{"compound": "SrCu2As2", "space_group": "I4/mmm", "method": "r2SCAN", "solar absorptivity of a planar surface [%]": 52, "−Re(ε)/Im(ε) at a wavelength of 555 nm": 0.00, "R(555 nm) [%]": 48, "luminous transmittance in daylight (10 nm film) [%]": 48, "polarization-dependent reflectance difference (555 nm) [points]": 40, "ω_p,mid/ω_p,max (principal values)": 1}
{"compound": "LiLaBiSb", "space_group": "No. 129", "system": "pair: Bi Sb", "method": "PET-MAD scaled to r²SCAN+rVV10, in a cluster expansion on structures that the potential relaxed and DFT didn't", "remark": "or higher", "DFT-scaled temperature for complete loss of chemical long-range order from an MLIP cluster expansion (CE) [K]": 4000}
{"compound": "Fe4AlB4", "space_group": "No. 71", "method": "r2SCAN", "G [GPa]": 162.9, "Young's modulus [GPa]": 396}
{"compound": "(NO2)BrF4", "space_group": "C2/m", "method": "BSE on r²SCAN", "nitrogen K-edge XANES linear dichroic signal [Mb]": 23.284, "E_CBM − E_peak for the first N K-edge XANES peak (BSE) [eV]": 8.4}
{"compound": "KNaAl2Te4", "space_group": "P4/mcc", "method": "r²SCAN+rVV10", "low-frequency dielectric constant": 11.7}
{"compound": "Pd2CuIn", "space_group": "No. 139", "method": "phonons alone in r²SCAN, at 300 K", "mean free path of conduction electrons at 300 K with the r2SCAN meta-GGA [nm]": 32.6}
{"compound": "VOBr", "space_group": "No. 59", "method": "r²SCAN+rVV10", "average volume per atom [Å^3/atom]": 17.9, "experiment": "volume = 17.92 Å³/atom (diffraction)"}
{"compound": "Li2GeI4", "space_group": "No. 74", "method": "r2SCAN", "magnetic moment per atom [μB/atom]": 0.00}
{"compound": "CaHg2Zn3", "space_group": "No. 191", "method": "PBEsol", "ρ [g/cm^3]": 8.99, "total density of states (TDOS) at E_F [per eV per atom]": 0.40}
{"compound": "CaCdZn4", "space_group": "No. 187", "method": "r2SCAN", "average volume per atom [Å^3/atom]": 18.4}
{"compound": "GaRhO3", "space_group": "P63/mmc", "system": "temperature: 300, grain: 20", "method": "Boltzmann equation in PET-MAD, on a structure that the potential relaxed and DFT didn't", "coherence fraction κ_C/κ_L at 300 K (MLIP, BTE) [%]": 0.0, "4ph share of the total scattering rate of heat-carrying phonons at 300 K (phonon BTE with an ML potential) [%]": 4, "MLIP-BTE mean free path Λ_50 at 50% thermal conductivity accumulation at 300 K [nm]": 117.5, "average lattice thermal conductivity at 300 K for a grain size of 20 nm (BTE, machine-learning potential) [W/(m·K)]": 12.68}
{"compound": "SrCdGeSe4", "space_group": "No. 40", "method": "r²SCAN+rVV10", "average volume per atom [Å^3/atom]": 27.6}
{"compound": "Ni7Ga8", "space_group": "No. 221", "method": "r2SCAN", "ΔE_f [eV atom⁻¹]": -0.35}
{"compound": "NaThMnH6", "space_group": "F-43m", "method": "r2SCAN", "r2SCAN electronic dielectric constant": 6.78}
{"compound": "Ca2ScNbO6", "space_group": "No. 146", "method": "r²SCAN, harmonic", "r2SCAN wavenumber of the lowest Γ-point optical phonon (negative when imaginary) [1/cm]": 161, "r2SCAN maximum zone-center phonon frequency without the nonanalytic correction [1/cm]": 800, "min. cell-doubling phonon freq. (r2SCAN, imaginary as negative) [1/cm]": 96, "largest imaginary phonon frequency (r2SCAN, given as negative, 0 if none) [1/cm]": 0, "highest phonon frequency calculated with r2SCAN [1/cm]": 802, "⟨ω_ph⟩ (r2SCAN) [1/cm]": 341}
{"compound": "Tb3Te4Br", "space_group": "No. 62", "method": "r2SCAN", "ΔE_f [eV atom⁻¹]": -1.65}